Simulation summary

Compound  Space group  System  Method  Remark  Result  expt.
strontium magnesium germanide (SrMg6Ge2)  P4/mmm  As substitutional on Ge, 1/8 substitution  r²SCAN  -  density of states within about 0.4 eV of the Fermi energy 0.310 states/eV per atom  -
Cr-Fe compound Cr2Fe5  I4/mmm  -  r²SCAN  -  density of states within about 0.4 eV of the Fermi energy 0.742 states/eV per atom; electron spin polarization in an energy window around EF 6.60 %; largest on-site spin moment 2.744 Bohr magnetons  -
copper indium sulfide (CuInS2)  R3m  (11-20) surface, 7.8 Å thick film  HSE  -  calculated smallest valence-to-conduction band gap at the same k-point 1.316 eV  bulk CuInS2 (I-42d): band gap 1.5 eV (optical absorption and thermoreflectance)
Co-Ni-Al compound CoNi3Al3  Imm2  (100) surface, 5.3 Å thick film  r²SCAN  -  calculated bandgap energy 0.0 eV  -
barium holmium tantalum oxide (Ba2HoTaO6)  Fm-3m  (110) surface, 5.9 Å thick film  GGA-PBEsol  -  electron affinity χ 3.8 eV  -
strontium technetium oxide (SrTcO3)  C2/m  (110) surface, 10.4 Å thick film  vdW-DF3-opt1  -  electron affinity χ 3.3 eV  -
V-Co-Rh-Pt compound V4CoRh5Pt2  C2/m  -  r²SCAN  -  density of states within about 0.4 eV of the Fermi energy 0.922 states/eV per atom; energy of mixing ΔE_mix (reference states: V2Rh3Pt and V2Co3Pt, both in space group Cmmm) 6.321 meV per atom  -
Sm2SbO2  I4/mmm  -  GGA-PBEsol  -  density of states within about 0.2 eV of the Fermi energy 3.282 states/eV per atom; electron spin polarization in an energy window around EF 95.82 %; largest on-site spin moment 5.120 Bohr magnetons  -
ScGaAlN3  P63mc  neutral Al vacancy, 36-atom cell, from the pure elements  r²SCAN  -  E_f 7.9 eV  -
calcium indium fluoride (CaInF6)  -  (001)-oriented film, ~13 Å thick, outermost F replaced by Cl  DFT-LDA  -  density of states within about 0.2 eV of the Fermi energy 1.860 states/eV per atom  -
platinum boride (Pt3B)  P6322  -  optPBE-vdW  -  density of states within about 0.4 eV of the Fermi energy 0.441 states/eV per atom  -
Zn6S5Se  Pm  -  HSE  -  lattice parameter a 6.700 Å; b-axis lattice constant 3.868 Å; c lattice constant 9.476 Å  -
lead oxide (PbO2)  Pnma  -  HSEsol+SOC  doubtful  calculated smallest valence-to-conduction band gap at the same k-point 0.630 eV  -
GaBi3S3TeSe2  Pm  -  r2SCAN+rVV10  -  mean atomic volume 28 Å³/atom  -
niobium platinum silicide (Nb2PtSi2)  P4/mbm  neutral Nb vacancy, 30-atom supercell  GGA-PBEsol  -  density of states within about 0.4 eV of the Fermi energy 0.497 states/eV per atom  -
Zr3S2Se3Te  Cm  2D sheet, 1L  r2SCAN+D3(BJ)  -  cleaving energy 0.3 J m⁻²  -